Computed values

crystal, space group, case, theory, remark, result, measured
Ca5Si2Bi2, Cmce, -, r2SCAN+rVV10, -, net moment 0.00 μB/atom, -
Ba₂CaO₆W, I4/m, "Ca-site La, at the defect's most favorable μ limit", r2SCAN with HSE06 band edges, further charges may be stable, formation energy with Fermi level at valence band top (charge 0) 0.63 eV, -
HfZrFe, C2/m, -, r2SCAN + SOC, -, "orbital moments (spins along [−0.43 0 1], Hf) -0.018 μB; orbital moments (spins along [−0.43 0 1], Zr) -0.009 μB; orbital moments (spins along [−0.43 0 1], Fe) 0.044 μB; orbital moments (spins along b, Hf) -0.009 μB; orbital moments (spins along b, Zr) -0.010 μB", -
Na4UPu3S8, R-3m, -, r²SCAN, -, mean Bader charge (Na) 0.87 e; mean Bader charge (U) 1.99 e; mean Bader charge (Pu) 1.78 e; mean Bader charge (S) -1.35 e, -
CuF₃, Im3̄, T/K = 600, r²SCAN, -, lattice thermal conductivity 4.1 W/(m K); isotopically pure lattice thermal conductivity 4.1 W/(m K); lattice thermal conductivity in 100 nm grains 3.6 W/(m K); lattice thermal diffusivity 1.2 mm²/s; heat capacity weighted anharmonic linewidth percent of frequency 3.9, -
Au₂MgZn₅, Immm, -, r²SCAN, -, quadrupole coupling size (Au) 133 MHz; highest NQR line (Au) 67.9 MHz, -
InAlAs₂ (001) covered by Ag₃Sb, -, -, r2SCAN with HSE06 band edges, this method failed its lab check, electron barrier 0.63 eV, -
MgO₆PaRa₂, Fm3̄m, -, r²SCAN, -, spin wave stiffness 804 meV Å²; exchange stiffness 2.1 pJ/m, -
FNiO₂, C222₁, -, r²SCAN, -, spin wave stiffness 506 meV Å²; exchange stiffness 5.1 pJ/m, -
ZnSc2GeO6, R3, -, r²SCAN, -, rms displacement along one axis at 0 K (Zn) 0.044 Å; rms displacement along one axis at 0 K (Sc) 0.041 Å; rms displacement along one axis at 0 K (Ge) 0.034 Å; rms displacement along one axis at 0 K (O) 0.053 Å, -
Ca8P2N3, C2/m, -, r²SCAN, -, volume 23.3 Å³/atom, -
SrPtAl, Pbcm, -, r²SCAN, -, field gradient Vzz (Pt) 20.8 ×10²¹ V/m²; field gradient's asymmetry (Pt) 0.42, -
GaTi₂Zn, P4/mmm, -, r²SCAN, -, Young's modulus 184 GPa; universal anisotropy index 0.97, -
Ca₂O₇V₂, C2/m, "vanadium-site Si, at the defect's most favorable μ limit", r2SCAN with HSE06 band edges, further charges may be stable, formation energy with Fermi level at valence band top (charge 0) 1.93 eV; formation energy with Fermi level at valence band top (charge -1) 3.53 eV, -
CrMnNi2, I4/mmm, -, r2SCAN + SOC, -, magnetic anisotropy constant -0.019 MJ/m³; magnetic anisotropy energy -0.0028 meV per magnetic atom, -
Al on AlGaN2(10-10), -, -, r²SCAN, -, interface energy -0.03 J/m², -
B₃Cr₃Ni, Cmcm, -, r2SCAN + SOC, -, magnetic anisotropy constant 0.24 MJ/m³; magnetic anisotropy energy 0.030 meV per magnetic atom, -
Ca2CuAu, P21/m, -, r²SCAN, -, quadrupole coupling size (Au) 200 MHz; highest NQR line (Au) 108 MHz, -
BaSr₂Te₃, P3̄m1, p-type transport, HSE06 + SOC, -, Seebeck coefficient at 600 K (doping 1e+21 per cm³) 49 μV/K, -
V3Au2, I4/mmm, 197Au Mössbauer spectrum, r²SCAN, -, quadrupole splitting (Au) -1.24 mm/s; field gradient Vzz (Au) -11.7 ×10²¹ V/m²; field gradient's asymmetry (Au) 0.01, -
Au₃Rh₂Ti₃, P6̄2m, Au-197 Mossbauer data, r²SCAN, -, quadrupole splitting (Au) 2.14 mm/s; field gradient Vzz (Au) 19.6 ×10²¹ V/m²; field gradient's asymmetry (Au) 0.41, -
Sr2MnHfS5, Cmc21, -, r²SCAN, -, rms displacement along one axis at 0 K (Sr) 0.046 Å; rms displacement along one axis at 0 K (Mn) 0.051 Å; rms displacement along one axis at 0 K (Hf) 0.035 Å; rms displacement along one axis at 0 K (S) 0.052 Å, -
La2Zr2O7, Fd-3m, interstitial Zr, r2SCAN with HSE06 band edges, further charges may be stable, transition level above valence band (+4/+2) 3.86 eV; transition level below conduction band (+4/+2) 1.74 eV, -
Mg₂O₄Si, Cmc2₁, "Si-site P, at the defect's most favorable μ limit", r2SCAN with HSE06 band edges, -, formation energy with Fermi level at valence band top (charge +1) -1.75 eV; formation energy with Fermi level at valence band top (charge 0) 3.21 eV; formation energy with Fermi level at valence band top (charge -1) 7.54 eV, -
CaCe₃Rb₃S₈, R3̄m, -, r2SCAN+rVV10, -, "electrons per atom (filled shells, Rb 4p) 6.0; band centre from the Fermi level (filled shells, Rb 4p) -11.11 eV; electrons per atom (filled shells, Ce 5d) 2.0; electrons per atom (filled shells, Ce 4f) 1.0; band centre from the Fermi level (filled shells, Ce 4f) -1.18 eV; electrons per atom (filled shells, S 3p) 4.8", -
F-43m CdS(110) on F-43m CdSe(110), -, -, r2SCAN+rVV10, -, interface dipole -0.01 eV, -
NiP3O9, P-1, -, r2SCAN+U shifted to the HSE06 gap, -, refractive index at 589 nm 1.21, -
NiP₂W, P6₃/mmc, p-type transport, r2SCAN + SOC, "The undoped crystal's own electrons and holes change the coefficient by 10 μV/K or more up to 10²¹ per cm³ at 300 K, up to 10²¹ at 600 K and up to 10²¹ at 900 K, and the second set's often at heavier doping and lower temperature too. Those values, of which some even have their sign reversed, hang on the overlap, and on giving electrons and holes the same relaxation time. r2SCAN can close a real gap. HSE06 gives these bands no gap", Seebeck coefficient at 600 K (doping 1e+20 per cm³) -5 μV/K; Seebeck coefficient at 600 K (doping 1e+21 per cm³) -5 μV/K, -
Fe₂ScTi, P4/mmm, -, r2SCAN + SOC, -, "orbital moments (spins along c, Ti) -0.019 μB; orbital moments (spins along c, Fe) 0.053 μB; orbital moments (spins along a, Ti) -0.018 μB; orbital moments (spins along a, Fe) 0.057 μB", -
Bi₄Si₃O₁₂ (110)/cubic LaAlO₃ (110) heterojunction, -, -, r2SCAN+rVV10 with HSE06 band edges, this method missed its lab check, conduction offset (film less substrate) -0.17 eV, -
Bi₂O₆W, P4₂/mnm, -, HSE06 + SOC, -, undoped conductivity over relaxation time (900 K) 2.3e-05 ×10¹⁸ per Ω m s, -
rhombohedral GeTe, -, -, "optB88-vdW, Reuss's bound, as under hydrostatic pressure", -, bulk modulus 30 GPa, "bulk modulus = 38.7 GPa (rhombohedral, ceramic, 300 K, derived from ultrasonic sound velocities)"